Simulation summary

Measurements on NiAl (Pm-3m) find a shear modulus of 70 GPa (single crystal, aggregate average of measured single-crystal constants), a Young's modulus of 183.1 GPa (ultrasonic pulse-echo), a Poisson's ratio of 0.307, a C11 of 204.6 GPa (single crystal) and a C12 of 135.4 GPa (single crystal). We ran BLYP on CsCl-type nickel monoaluminide and found that its isotropic shear modulus is 57.8 GPa, its E (polycrystalline average) is 153 GPa, its isotropic Poisson ratio ν is 0.323, its elastic constant C11 is 182 GPa, its elastic constant C12 is 125 GPa and its elastic constant C13 is 125 GPa.
We ran HSE06+D3 on copper hydride (P63mc, no. 186) and found that its isotropic shear modulus is 42.3 GPa, its E (polycrystalline average) is 114 GPa, its isotropic Poisson ratio ν is 0.346, its elastic constant C11 is 178 GPa, its elastic constant C12 is 97.8 GPa and its elastic constant C13 is 93.3 GPa.
In experiments on NiF2 (P42/mnm), the shear modulus is 45.9 GPa, the Poisson's ratio is 0.331 (rutile, 300 K, Hill average from single-crystal elastic constants, ultrasonic pulse), the C11 is 145 GPa (300 K, ultrasonic pulse superposition), the C12 is 110.4 GPa (300 K, ultrasonic pulse superposition) and the C13 is 90.9 GPa (300 K, ultrasonic pulse superposition). When rutile-type nickel fluoride is calculated with r2SCAN0, the isotropic shear modulus is 47.7 GPa, the E (polycrystalline average) is 128 GPa, the isotropic Poisson ratio ν is 0.338, the elastic constant C11 is 156 GPa, the elastic constant C12 is 122 GPa and the elastic constant C13 is 99.4 GPa.
When Cs2W3O9(TeO3) (P63, no. 173) is calculated with RPBE (remark: it relaxed far from the starting structure), the isotropic shear modulus is 16.2 GPa, the E (polycrystalline average) is 42.1 GPa, the isotropic Poisson ratio ν is 0.298, the elastic constant C11 is 105 GPa, the elastic constant C12 is 48.6 GPa and the elastic constant C13 is 16.4 GPa.
When goslarite (ZnSO4·7H2O) is calculated with r2SCAN meta-GGA, the isotropic shear modulus is 11.3 GPa, the E (polycrystalline average) is 29.8 GPa, the isotropic Poisson ratio ν is 0.319, the elastic constant C11 is 39.5 GPa, the elastic constant C12 is 22.6 GPa and the elastic constant C13 is 21.9 GPa.
We ran rVV10 on scheelite-type barium tungstate (I41/a, no. 88) and found that its isotropic shear modulus is 26.4 GPa, its E (polycrystalline average) is 69.8 GPa, its isotropic Poisson ratio ν is 0.322, its elastic constant C11 is 99.9 GPa, its elastic constant C12 is 60.1 GPa and its elastic constant C13 is 46.3 GPa.
As measured, KNiF3 (Pm-3m) has a shear modulus of 45.6 GPa (cubic perovskite, 298 K, Hill average of measured single-crystal elastic constants, ultrasonic pulse) and a Poisson's ratio of 0.273 (cubic perovskite, 298 K, Hill average of measured single-crystal elastic constants, ultrasonic pulse). We ran DFT-LDA on cubic perovskite potassium nickel trifluoride and found that its isotropic shear modulus is 47.5 GPa, its E (polycrystalline average) is 123 GPa, its isotropic Poisson ratio ν is 0.299, its elastic constant C11 is 195 GPa, its elastic constant C12 is 55.8 GPa and its elastic constant C13 is 55.8 GPa.
In experiments on Mg(OH)2 (P-3m1), the shear modulus is 35.8 GPa (Brillouin elastic constants), the C11 is 156.7 GPa (brucite, trigonal, single crystal, 300 K, Brillouin scattering), the C12 is 44.4 GPa (brucite (CdI2-type, trigonal), single crystal, 300 K, Brillouin spectroscopy) and the C13 is 12 GPa (brucite, trigonal, single crystal, 300 K, Brillouin scattering). When brucite magnesium hydroxide is calculated with HSEsol, the isotropic shear modulus is 43.5 GPa, the E (polycrystalline average) is 104 GPa, the isotropic Poisson ratio ν is 0.195, the elastic constant C11 is 176 GPa, the elastic constant C12 is 50.2 GPa and the elastic constant C13 is 13.4 GPa.
We ran HSE06 hybrid DFT on ferroelectric sodium nitrite and found that its isotropic shear modulus is 12.7 GPa, its E (polycrystalline average) is 32.8 GPa, its isotropic Poisson ratio ν is 0.293, its elastic constant C11 is 32.0 GPa, its elastic constant C12 is 18.1 GPa and its elastic constant C13 is 12.3 GPa.
When paraelectric SbSI (Pnma) is calculated with DFT (PBEsol), the isotropic shear modulus is 11.2 GPa, the E (polycrystalline average) is 28.0 GPa, the isotropic Poisson ratio ν is 0.246, the elastic constant C11 is 28.8 GPa, the elastic constant C12 is 10.0 GPa and the elastic constant C13 is 7.2 GPa.
When PdCrO2 (R-3m, no. 166) is calculated with PBE0, the isotropic shear modulus is 79.8 GPa, the E (polycrystalline average) is 211 GPa, the isotropic Poisson ratio ν is 0.319, the elastic constant C11 is 271 GPa, the elastic constant C12 is 105 GPa and the elastic constant C13 is 134 GPa.
When BAs (F-43m) is measured, the shear modulus is 128 GPa (cubic), the Young's modulus is 388 GPa (cubic, single crystal), the Poisson's ratio is 0.22 (cubic), the C11 is 285 GPa (zinc blende, single crystal, surface acoustic waves and picosecond ultrasonics) and the C12 is 76 GPa (single crystal, 295 K, picosecond interferometry). When cubic boron arsenide (F-43m, no. 216) is calculated with BEEF-vdW, the isotropic shear modulus is 125 GPa, the E (polycrystalline average) is 283 GPa, the isotropic Poisson ratio ν is 0.132, the elastic constant C11 is 264 GPa, the elastic constant C12 is 59.8 GPa and the elastic constant C13 is 59.8 GPa.